InGa3P2Sb2 [Pm] was studied in r2SCAN meta-GGA (remark: without LO-TO splitting), where its highest zone-center phonon equals 333 cm-1.
2H-tantalum(IV) selenide [P63/mmc, hexagonal] was studied in rVV10 (remark: without LO-TO splitting), where its highest zone-center phonon equals 249 cm-1.
Within DFT (PBEsol), BaBe2Sb2 [I4/mmm] (remark: without LO-TO splitting) is found to have a highest zone-center phonon of 450 cm-1.
Sc2GeS4 [R-3m, rhombohedral] was studied in r2SCAN+D3(BJ) (remark: without LO-TO splitting), where its highest zone-center phonon equals 378 cm-1.
Within PET-OMat-S (machine-learned potential), InZnCa [I4/mmm, tetragonal] (remark: without LO-TO splitting) is found to have a highest zone-center phonon of 163 cm-1.
Within PET-OMat-S+D3(BJ) (machine-learned potential), PbCdAs2 [I-42d, tetragonal] (remark: without LO-TO splitting) is found to have a highest zone-center phonon of 199 cm-1.
CdInF3 [Pm-3m, cubic] was studied in DFT (PBEsol) (remark: without LO-TO splitting), where its highest zone-center phonon equals 427 cm-1.
NiAs-type CuSn (-1.2% biaxial strain in the (10-10) plane) was studied in DFT (PBEsol) (remark: without LO-TO splitting), where its highest zone-center phonon equals 251 cm-1.
Within MACE-MPA-0+D3(BJ) (machine-learned potential), AlIn2BAs4 [Amm2, orthorhombic] (+2.25% biaxial strain in the (001) plane) (remark: without LO-TO splitting) is found to have a highest zone-center phonon of 393 cm-1.
Al2CoTi [P4/mmm, tetragonal] was studied in PET-OMat-S (machine-learned potential) (remark: without LO-TO splitting), where its highest zone-center phonon equals 339 cm-1.
hexagonal close-packed argon (at 2 GPa) was studied in rVV10 (remark: doubtful: two programs disagree under rVV10; without LO-TO splitting), where its highest zone-center phonon equals 141 cm-1.
Cd2MgAs2 [P-3m1, trigonal] was studied in MACE-MPA-0 (machine-learned potential) (remark: without LO-TO splitting), where its highest zone-center phonon equals 164 cm-1.
Within r2SCAN meta-GGA, Bi2Ni2LaMg [P-3m1, trigonal] (remark: without LO-TO splitting) is found to have a highest zone-center phonon of 224 cm-1.
Within r2SCAN meta-GGA, AlGa3InSb5 [Imm2, orthorhombic] (remark: without LO-TO splitting) is found to have a highest zone-center phonon of 328 cm-1.
Within r2SCAN+rVV10, GeS [P3m1] (remark: without LO-TO splitting) is found to have a highest zone-center phonon of 377 cm-1.
Ga2PdY3 [P4/mmm, tetragonal] was studied in HSE06 hybrid DFT (remark: without LO-TO splitting), where its highest zone-center phonon equals 177 cm-1.
Within r2SCAN meta-GGA, Cd4MgSe5 [I-4m2, tetragonal] (remark: without LO-TO splitting) is found to have a highest zone-center phonon of 299 cm-1.
Al3Ir2 [I4/mmm, tetragonal] was studied in HSEsol (remark: without LO-TO splitting), where its highest zone-center phonon equals 431 cm-1.
In the lab, Sn3O4 (monoclinic, P21/c) shows a highest zone-centre phonon of 700 cm⁻¹ (film, 295 K, Raman). tritin tetraoxide [P21/c, monoclinic] (+3.6% biaxial strain in the (100) plane) was studied in DFT-LDA (remark: without LO-TO splitting), where its highest zone-center phonon equals 649 cm-1.
In2PdPtTi2 [P-6m2, hexagonal] was studied in MACE-MPA-0 (machine-learned potential) (remark: without LO-TO splitting), where its highest zone-center phonon equals 198 cm-1.
SnSi9 [Imm2] was studied in PET-OMAD-S (machine-learned potential) (remark: without LO-TO splitting), where its highest zone-center phonon equals 492 cm-1.
FeBaTeO6 [P312, trigonal] was studied in SevenNet-l3i5 (machine-learned potential) (remark: without LO-TO splitting), where its highest zone-center phonon equals 624 cm-1.
half-Heusler IrTiAs [F-43m, cubic] was studied in optB88-vdW (remark: without LO-TO splitting), where its highest zone-center phonon equals 238 cm-1.
In the lab, unstrained SrO2 (I4/mmm) shows a highest zone-centre phonon of 865 cm⁻¹ (powder, Raman). strontium dioxide [Immm, orthorhombic] (on the lattice of CaO2) was studied in HISS (remark: without LO-TO splitting), where its highest zone-center phonon equals 1085 cm-1.